DFT results

compound & symmetry & theory & remark & result & measured \\
\hline
SnCe$_{3}$Na$_{4}$S$_{8}$ & #166 & DFT-r2SCAN & - & magnetic moment per atom 0.0 μB per atom & - \\
AuPdSr & #74 & DFT-r2SCAN & - & Au–Au nearest-neighbor distance 2.82 angstrom; Pd–Au nearest-neighbor distance 2.83 angstrom; Sr–Pd nearest-neighbor distance 3.30 angstrom & - \\
Nb$_{6}$CP$_{2}$ & #12 & DFT-r2SCAN & - & Drude plasma frequency 3.91 eV; Fermi velocity v$_{F}$ (rms) 4.66 ×10⁵ m/s; bulk resistivity × electron mean free path 16.1 ×10⁻¹⁶ Ω m²; ħω_p,min 3.63 eV; largest principal plasma frequency 4.39 eV; figure of merit ρλ along the optimal transport axis 13.5 ×10⁻¹⁶ Ω m² & - \\
CdSb$_{2}$O$_{6}$ & #162 & DFT-HSE06 & - & calculated bandgap 3.5 eV & optical gap 3.48 eV (at an unstated temperature, from a diffuse-reflectance Tauc plot, on a powder) \\
Ca2ZnSn3 & P63/mmc & DFT-r2SCAN & - & atomic volume 28 A^3/atom & - \\
CaBi2NiO6 & P21/c & r²SCAN+U & - & average Bader charge of Ca 1.58 e; average Bader charge of Bi 1.90 e; average Bader charge of Ni 1.56 e; average Bader charge of O -1.15 e & - \\
Ni9Ge2Sb & P4/mmm & DFT-r2SCAN & - & Drude plasma frequency 2.54 eV; Fermi velocity v$_{F}$ (rms) 3.02 ×10⁵ m/s; bulk resistivity × electron mean free path 24.0 ×10⁻¹⁶ Ω m²; ħω_p,min 2.22 eV; largest principal plasma frequency 2.68 eV; figure of merit ρλ along the optimal transport axis 21.5 ×10⁻¹⁶ Ω m² & - \\
FeNiBr$_{6}$ & #12 & r²SCAN+U+rVV10 & - & E$_{form}$ -0.5 eV per atom & - \\
CsNaAl2Cl8 & R-3 & r²SCAN+rVV10 & - & mean atoms-in-molecules (AIM) basin volume for Cs 36.9 Å^3; mean atoms-in-molecules (AIM) basin volume for Na 9.4 Å^3; mean atoms-in-molecules (AIM) basin volume for Al 4.5 Å^3; mean atoms-in-molecules (AIM) basin volume for Cl 34.2 Å^3 & - \\
Au$_{7}$Pd$_{4}$Zr & #2 & DFT-r2SCAN & - & DOS at E$_{F}$ 0.36 per eV per atom & - \\
Y3Ni3Ga8 & C2/m & DFT-r2SCAN & - & Y 4d electron count per atom (filled states) 2.2; mean energy of the filled yttrium 4d states measured from the Fermi level -2.80 eV; Ni 3d electron count per atom (filled states) 8.9; mean energy of the filled nickel 3d states measured from the Fermi level -1.97 eV; Ga 4s electron count per atom (filled states) 1.1; mean energy of the filled gallium 4s states measured from the Fermi level -6.82 eV & - \\
CuRhSr$_{2}$ & #160 & r²SCAN+rVV10 & metallic, and in good metals electrons carry most of the heat & B/G 2.38; longitudinal sound velocity v$_{L}$ 3.12 km/s; transverse wave speed c$_{T}$ 1.62 km/s; mean acoustic wave velocity 1.81 km/s; Debye temperature (Θ$_{D}$) 173 K; κ$_{ph}$,min 0.36 W/mK & - \\
CeCaLi$_{2}$Br$_{8}$ & #2 & r²SCAN+rVV10 & - & average Bader charge of Li 0.90 e; average Bader charge of Ca 1.57 e; average Bader charge of Ce 2.06 e; average Bader charge of Br -0.68 e & - \\
Ta$_{2}$TiHfB$_{4}$ & #25 & DFT-r2SCAN & - & main component V$_{zz}$ of the EFG tensor at Hf -7.46 ×10²¹ V/m²; EFG asymmetry (Hf) 0.37; magnitude of the Hf quadrupole coupling constant 608 MHz; maximum hafnium nuclear quadrupole resonance (NQR) frequency 129 MHz; main component V$_{zz}$ of the EFG tensor at Ti -1.88 ×10²¹ V/m²; EFG asymmetry (Ti) 0.23 & - \\
Ga$_{4}$ZnNi$_{3}$La$_{2}$ & #115 & DFT-r2SCAN & - & La 5d electron count per atom (filled states) 2.2; mean energy of the filled lanthanum 5d states measured from the Fermi level -2.44 eV; La 4f electron count per atom (filled states) 0.2; mean energy of the filled lanthanum 4f states measured from the Fermi level -1.52 eV; Ni 3d electron count per atom (filled states) 8.9; mean energy of the filled nickel 3d states measured from the Fermi level -1.67 eV & - \\
Zn$_{2}$SiSe$_{4}$ & #121 & DFT-r2SCAN & - & DOS effective mass m$_{d}$* of the conduction band 0.24 mₑ; effective conduction band density of states (300 K) 2.9e+18 cm⁻³; E$_{CB2}$ − E$_{CB1}$ 0.68 eV; m$_{h}$* 0.91 mₑ; m$_{dh}$* 1.5 mₑ; effective valence band density of states (300 K) 4.5e+19 cm⁻³ & - \\
Ti$_{2}$TlF$_{7}$ & #65 & r²SCAN+U shifted to the HSE06 gap & - & index of refraction along a at a wavelength of 589 nm 1.71; b-axis refractive index at 589 nm 1.68; refractive index n in the crystallographic c direction at λ = 589 nm 1.68 & - \\
In$_{2}$Ba$_{3}$Ge$_{4}$ & #12 & DFT-r2SCAN & - & mean imaginary part of the interband dielectric function from 800 to 2500 nm 11 & - \\
NbSrSi$_{2}$O$_{7}$ & #5 & DFT-r2SCAN & - & magnitude of the Nb quadrupole coupling constant 38.1 MHz; maximum niobium nuclear quadrupole resonance (NQR) frequency 6.35 MHz; main component V$_{zz}$ of the EFG tensor at Si -3.33 ×10²¹ V/m²; EFG asymmetry (Si) 0.42 & - \\
Ga$_{9}$Rh$_{2}$La$_{3}$ & #71 & DFT-r2SCAN & - & La 5d partial density of states at the Fermi level per eV per La atom 0.43; La 4f partial density of states at the Fermi level per eV per La atom 0.061; Rh 4d partial density of states at the Fermi level per eV per Rh atom 0.65; Ga 4s partial density of states at the Fermi level per eV per Ga atom 0.020; Ga 4p partial density of states at the Fermi level per eV per Ga atom 0.19 & - \\
Rh2AuZn3 & Cmmm & DFT-r2SCAN & - & average Bader charge of Rh -0.49 e; average Bader charge of Au -0.57 e; average Bader charge of Zn 0.51 e & - \\
CsKTe5 & Cm & r²SCAN+rVV10 & - & Cs 5p electron count per atom (filled states) 6.0; occupied Cs 5p band centre relative to the VBM -8.68 eV; K 3p electron count per atom (filled states) 6.0; occupied K 3p band centre relative to the VBM -14.58 eV; Te 5s electron count per atom (filled states) 1.9; occupied Te 5s band centre relative to the VBM -11.04 eV & - \\
KH$_{2}$PO$_{4}$ & #2 & DFT-r2SCAN & - & atomic volume 12 A^3/atom & KH2PO4 (Fdd2): volume 11.85 Å³/atom (diffraction) \\
Al$_{7}$Ag$_{5}$Sr & #44 & DFT-r2SCAN & - & abs. cross section per particle volume (small sphere in water, 400–700 nm) 10 μm²/μm³; abs. cross section per particle volume (small sphere in water, 700–1350 nm) 3.6 μm²/μm³ & - \\
Np$_{2}$H$_{2}$IBr$_{3}$ & #156 & r²SCAN+rVV10 & - & average electron effective mass 28.00 mₑ & - \\
C$_{8}$H$_{12}$Br$_{2}$N$_{5}$ORe & #2 & r²SCAN+rVV10 & - & mean atoms-in-molecules (AIM) basin volume for Re 13.0 Å^3; mean atoms-in-molecules (AIM) basin volume for C 10.2 Å^3; mean atoms-in-molecules (AIM) basin volume for O 16.2 Å^3; mean atoms-in-molecules (AIM) basin volume for N 17.0 Å^3; mean atoms-in-molecules (AIM) basin volume for H 6.2 Å^3; mean atoms-in-molecules (AIM) basin volume for Br 38.9 Å^3 & - \\
GaFe$_{3}$Sc$_{2}$ & #166 & DFT-r2SCAN & - & main component V$_{zz}$ of the EFG tensor at Sc -0.44 ×10²¹ V/m²; EFG asymmetry (Sc) 0.00; magnitude of the Sc quadrupole coupling constant 2.35 MHz; maximum scandium nuclear quadrupole resonance (NQR) frequency 0.503 MHz; main component V$_{zz}$ of the EFG tensor at Fe -6.07 ×10²¹ V/m²; EFG asymmetry (Fe) 0.29 & - \\
MoTlCl$_{5}$ & #2 & DFT-HSE06 & - & calculated bandgap 1.1 eV & - \\
Ca$_{8}$B$_{3}$N$_{8}$ & #12 & DFT-r2SCAN & - & B 2p electron count per atom (filled states) 1.4; mean energy of the filled boron 2p states measured from the Fermi level -5.76 eV; N 2p electron count per atom (filled states) 4.6; mean energy of the filled nitrogen 2p states measured from the Fermi level -4.25 eV & - \\
Sn$_{3}$Pd$_{5}$La$_{2}$ & #72 & DFT-r2SCAN & - & Fermi-level DOS including spin-orbit effects 0.68 per eV per atom & - \\
ScMgS$_{2}$ & #166 & DFT-r2SCAN & - & bare intraband plasma frequency ħω_p 4.00 eV; minimum unscreened plasma energy over polarizations 2.69 eV; lowest plasmon energy 1.93 eV; width of the transparent window on the high-energy side of the plasmon 0.00 eV; α$_{s}$ (opaque sample) 62 %; visible light transmittance of a 10 nm film 88 % & - \\
InPtLa$_{2}$ & #63 & DFT-r2SCAN & - & energy width ΔE of the hyperbolic window 0.00 eV; mean imaginary part of the interband dielectric function from 800 to 2500 nm 38 & - \\